{"formula": "CsCeCdSe3", "sg": "Cmcm", "xc": "r2SCAN+rVV10", "bulk modulus [GPa]": 24}
{"formula": "K2YNb5O15", "sg": "Cmmm", "xc": "r2SCAN meta-GGA", "bulk modulus [GPa]": 177}
{"formula": "La3Cu4Al2", "sg": "C2/m", "xc": "r2SCAN meta-GGA", "bulk modulus [GPa]": 69}
{"formula": "CeCu3Mn4O12", "sg": "Im-3", "xc": "r2SCAN+U", "bulk modulus [GPa]": 213}
{"formula": "Sc6Rh5", "sg": "Immm", "xc": "r2SCAN meta-GGA", "bulk modulus [GPa]": 125}
{"formula": "Ho3Os", "sg": "Pnma", "xc": "r2SCAN meta-GGA", "bulk modulus [GPa]": 71}
{"formula": "Sc5ZrIr4", "sg": "P4/mmm", "xc": "r2SCAN meta-GGA", "bulk modulus [GPa]": 130}
{"formula": "FeMo2Te4", "sg": "P1", "xc": "r2SCAN+rVV10", "bulk modulus [GPa]": 41}
{"formula": "YIrGa3", "sg": "Pm-3m", "xc": "r2SCAN meta-GGA", "bulk modulus [GPa]": 128}
{"formula": "IrSiSe", "sg": "P21/c", "xc": "r2SCAN meta-GGA", "bulk modulus [GPa]": 157}
{"formula": "SrNi4Ga6", "sg": "P-6m2", "xc": "r2SCAN meta-GGA", "bulk modulus [GPa]": 113}
{"formula": "Zr2Co", "sg": "I4/mcm", "measured": "bulk modulus = 100 GPa (tetragonal CuAl2-type, 303 K, high-pressure synchrotron XRD)", "xc": "r2SCAN meta-GGA", "bulk modulus [GPa]": 108}
{"formula": "CrV5O12", "sg": "C2", "xc": "r2SCAN+U", "bulk modulus [GPa]": 77}
{"formula": "Ca2MgPt7P3", "sg": "I-4m2", "xc": "r2SCAN meta-GGA", "bulk modulus [GPa]": 161}
{"formula": "Ti2NbO6", "sg": "P-31m", "xc": "r2SCAN+U", "bulk modulus [GPa]": 240}
{"formula": "Ag2Cr2TiSe6", "sg": "P-31m", "xc": "r2SCAN meta-GGA", "bulk modulus [GPa]": 64}
{"formula": "NbSeS", "sg": "R3m", "xc": "r2SCAN+rVV10", "bulk modulus [GPa]": 48}
{"formula": "rock-salt SnSe", "sg": "Fm-3m", "measured": "SnSe (alpha-SnSe, GeS type, orthorhombic Pnma): bulk modulus = 31.1 GPa (synchrotron powder XRD in DAC)", "xc": "r2SCAN+rVV10", "bulk modulus [GPa]": 56}
{"formula": "Tm4Ir7Ge6", "sg": "Im-3m", "xc": "r2SCAN meta-GGA", "bulk modulus [GPa]": 181}
{"formula": "YScAg6", "sg": "C2/m", "xc": "r2SCAN meta-GGA", "bulk modulus [GPa]": 91}
{"formula": "FeNbO3F", "sg": "P21/m", "xc": "r2SCAN+U", "bulk modulus [GPa]": 123}
{"formula": "Y2RhIrZn", "sg": "Imm2", "xc": "r2SCAN meta-GGA", "bulk modulus [GPa]": 122}
{"formula": "V2Mo2Al", "sg": "C2/m", "xc": "r2SCAN meta-GGA", "bulk modulus [GPa]": 192}
{"formula": "Nb2Ir2InBi", "sg": "I-42d", "xc": "r2SCAN meta-GGA", "bulk modulus [GPa]": 172}